Simulation summary

Crystal & Space group & System & Functional & Remark & Result & experimental value \\
\hline
SiGeO4 & P2221 & 2 + 2 superlattice & DFT-HSE06 & - & hole eff. mass (directional harmonic avg.) 3.093 m_e & - \\
PbSnSe$_{2}$ & - & freestanding sheet & DFT-r2SCAN & doubtful & ionisation energy 5.91 eV & - \\
BaSrHgSn & #123 & 1 + 1 superlattice & MS-PBEl & - & electronic density of states near the Fermi level (within about 0.4 eV) 0.546 states/eV per atom & - \\
Hf4CuZnGa2 & R-3m & - & SevenNet-0 (machine-learned potential) & - & elastic stiffness coefficient c$_{44}$ 8.27 GPa; highest Gamma-point phonon wavenumber of the calculated cell 141.4 cm⁻¹; isotropic Poisson ratio (VRH) 0.465; polycrystalline P-wave velocity 3.437 km/s; S-wave velocity of the polycrystalline material 0.882 km/s; θ$_{D}$ from the mean sound velocity 114.8 K & - \\
CdSSe2 & C2/m & - & DFT (LDA) & - & average volume per atom 21.4 Å³ per atom & - \\
Ge4SPoTe2 & Fmm2 & - & DFT-r2SCAN & - & average volume per atom 27.2 Å³ per atom & - \\
CaMnO$_{2}$ & #123 & 1 + 1 superlattice & DFT-r2SCAN & not the ground state & ρ 4.246 g/cm^3; average nearest-neighbour interatomic distance 2.306 Å; unit-cell edge length a 3.282 Å; lattice constant c 4.612 Å; average distance d$_{avg}$ from Ca to the 6 nearest atoms 2.316 Å; average distance d$_{avg}$ from Mn to the 6 nearest atoms 2.316 Å & - \\
MgP2 & I4122 & - & SG4 & - & compression modulus 49 GPa & - \\
CuAgIn$_{2}$Te$_{4}$ & #6 & 2 + 2 superlattice & optB88-vdW & - & computed energy band gap 0.00 eV & - \\
Nb$_{2}$Ta$_{2}$AlGa & #164 & 2 + 2 superlattice & SevenNet-0 (machine-learned potential) & - & polycrystalline shear modulus in the Voigt-Reuss-Hill approximation 24.49 GPa; E$_{VRH}$ 70.05 GPa; isotropic Poisson ratio (VRH) 0.430; polycrystalline P-wave velocity 4.396 km/s; S-wave velocity of the polycrystalline material 1.540 km/s; θ$_{D}$ from the mean sound velocity 201.6 K & - \\
Li$_{3}$AgH$_{4}$Se$_{4}$ & #3 & - & DFT-r2SCAN & - & average volume per atom 18.7 Å³ per atom & - \\
AlAg & #187 & 3 + 3 superlattice & EAM (force field) & - & average volume per atom 17.0 Å³ per atom & AlAg (R-3m): volume 17.18 Å³/atom (diffraction) \\